DFT results

formula	space group	system	theory	remark	result	measured
alpha-elemental magnesium	-	under biaxial strain of +4.5% in the (101̄0) plane	PBE+rVV10L	-	lowest zone-center optical phonon frequency (negative if imaginary) 98.88 1/cm	-
tetragonal ordered InP₀.₅Sb₀.₅	P4̄m2, No. 115	-	DFT (LDA)	-	Voigt–Reuss–Hill shear modulus 26.55 GPa; Hill Young's modulus EH 68.97 GPa; c11 98.44 GPa; c12 28.07 GPa; c13 44.91 GPa; c33 81.93 GPa	-
tetragonal ordered Ta₀.₅Nb₀.₅RuSb	P4̄m2, No. 115	-	DFT-HSE06	-	calculated E_gap 1.08 eV	-
ilmenite cadmium metastannate	R3̄, No. 148	-	DFT (LDA)	-	formation enthalpy -1.72 eV atom⁻¹	-
B2 CuZn	-	under biaxial strain of +1% in the (111) plane	SevenNet-0 (machine-learned potential)	-	average volume per atom 13.1 Å³ per atom	unstrained CuZn (Pm-3m): volume = 12.77 Å³/atom (diffraction)
In4P3As	R3m	-	DFT-HSE06	-	calculated smallest direct gap 1.081 eV	-
WC-type tantalum monoarsenide	-	-	rev-vdW-DF2	doubtful	intraband plasma frequency ωp (E ∥ ab) 1.542 eV	-
Mg2Si	Fm-3m	+3% uniaxial strain along [111], other dimensions held	PET-OMAD-S (machine-learned potential)	-	strain energy per atom 6.021 meV atom⁻¹; tension-positive uniaxial stress 2.956 GPa	-
tetragonal Rb₂IF	P4/mmm, No. 123	-	DFT-PBEsol	doubtful: the cell and its end members may not have kept one structure	enthalpy of mixing ΔH_mix from the Fm3̄m end members RbI and RbF 243.5 meV atom⁻¹	-
trigonal ordered Cd₀.₅Mg₀.₅S₀.₅Se₀.₅	P3m1, No. 156	-	DFT-PBEsol	without LO-TO splitting	top zone-centre optical mode 331 1/cm	-
B2 HfRu	Pm-3m	-	DFT-PBEsol	-	average volume per atom 16.4 Å³ per atom	volume = 16.90 Å³/atom (diffraction)
tetragonal ZrHfCN	P4/mmm, No. 123	-	PET-OMat-S (machine-learned potential)	-	Voigt–Reuss–Hill shear modulus 166.2 GPa; Hill Young's modulus EH 404.4 GPa; c11 449.8 GPa; c12 156.0 GPa; c13 103.8 GPa; c33 512.2 GPa	-
AlBN2	P3m1	-2.25% uniaxial strain along [1-100], other dimensions held	GW (G0W0 from PBE)	-	calculated smallest direct gap 6.767 eV	-
cubic NbRu₂Ti	Fm3̄m, No. 225	-	DFT-PBEsol	without LO-TO splitting	top zone-centre optical mode 218 1/cm	-
alpha-zirconium	-	+2.4% strain along the [112̄0] axis, no transverse cell relaxation	DFT-PBE	doubtful	average electron speed at the Fermi level 2.906 10⁵ m/s	-
wurtzite cadmium(II) selenide	P6₃mc, No. 186	-	vdW-DF-C09	-	formation enthalpy -0.53 eV atom⁻¹	formation enthalpy = -143 kJ/mol (298 K, experimental value quoted from handbooks)
trigonal YAlN₂	P3m1, No. 156	at 1.5 GPa	DFT-PBEsol	-	average volume per atom 13.9 Å³ per atom	-
L12 ScGa₃	Pm3̄m, No. 221	under biaxial strain of -1.5% in the (111) plane	DFT-PBEsol	-	ρλ along the c-axis 8.926 10⁻¹⁶ Ω m²; strain energy per atom 3.827 meV atom⁻¹; average of the two in-plane principal stresses (tension taken as positive) -2.400 GPa	-
cubic ordered K₀.₇₅Na₀.₂₅I	Pm3̄m, No. 221	-	PET-OMAD-S (machine-learned potential)	-	average volume per atom 40.7 Å³ per atom	-
NaLi2Y3S6	C2/m	-	PET-OMAD-S (machine-learned potential)	-	incompressibility 45 GPa	-
rhombohedral MgPbSe₂	R3̄m, No. 166	-	DFT (LDA)	-	calculated smallest direct gap 0.774 eV	-
Al (aluminium)	-	-	PET-OMAD-S (machine-learned potential)	-	average volume per atom 16.2 Å³ per atom	volume = 16.41 Å³/atom (diffraction)
WC-type molybdenum monocarbide	-	-	DFT-PBEsol	-	a 2.893 Å; unit-cell edge length c 2.807 Å; density ρ 8.809 g/cm^3; ⟨dNN⟩ 2.182 Å; smallest first-neighbour distance of molybdenum 2.182 Å; longest Mo–X distance (X = first-shell neighbor) 2.182 Å	a = 2.9 Å (γ, hexagonal), density = 8.7 g/cm³ (γ, hexagonal)
tetragonal Lu₂VPO₈	I4̄m2, No. 119	-	WC	-	harmonic average of the effective mass of holes over crystal directions 5.545 m_e	-
zinc-blende GaAs	F-43m	at 8 GPa	DFT-PBEsol	without LO-TO splitting	top zone-centre optical mode 294 1/cm	GaAs (F-43m) at ambient pressure: highest zone-centre phonon = 269 cm⁻¹ (far-infrared ellipsometry)
rhombohedral Hf₂CP	R3m, No. 160	-	AM05	-	electronic DOS in a window of about ±0.2 eV centered on the Fermi energy 0.487 states/eV per atom; average electron speed at the Fermi level 3.950 10⁵ m/s	-
tetragonal Mo₂RhCu	P4mm, No. 99	-	WC	-	calculated E_gap 0.00 eV	-
trigonal CdH₂O₂	P3̄m1, No. 164	-	PBEsol+D3(BJ)	doubtful	harmonic average of the effective mass of holes over crystal directions 1.115 m_e	-
bct indium metal	-	-	AM05	-	electronic DOS in a window of about ±0.2 eV centered on the Fermi energy 0.447 states/eV per atom; average electron speed at the Fermi level 15.34 10⁵ m/s; orientationally averaged unscreened plasma frequency 10.74 eV; intraband plasma frequency ωp (E ∥ ab) 10.89 eV; Drude plasma frequency for light polarized along c 10.44 eV; orientation-averaged ρλ product 7.000 10⁻¹⁶ Ω m²	plasma energy = 10.9 eV (unrestricted Drude plus two-Lorentz fit)
Sn4Te3Se	Pm-3m	-	DFT-PBEsol	-	density ρ 6.518 g/cm^3; ⟨dNN⟩ 3.101 Å; a 6.203 Å; average distance between Te and its 6 nearest neighbours 3.101 Å; average distance between Se and its 6 nearest neighbours 3.101 Å	-
trigonal Ti₂RuAl	P3m1, No. 156	-	PBE+rVV10L	-	calculated E_gap 0.00 eV	-
hcp elemental barium	-	-	DFT-r2SCAN	-	ρλ along the c-axis 29.97 10⁻¹⁶ Ω m²; energy relative to bcc 34.22 meV atom⁻¹	-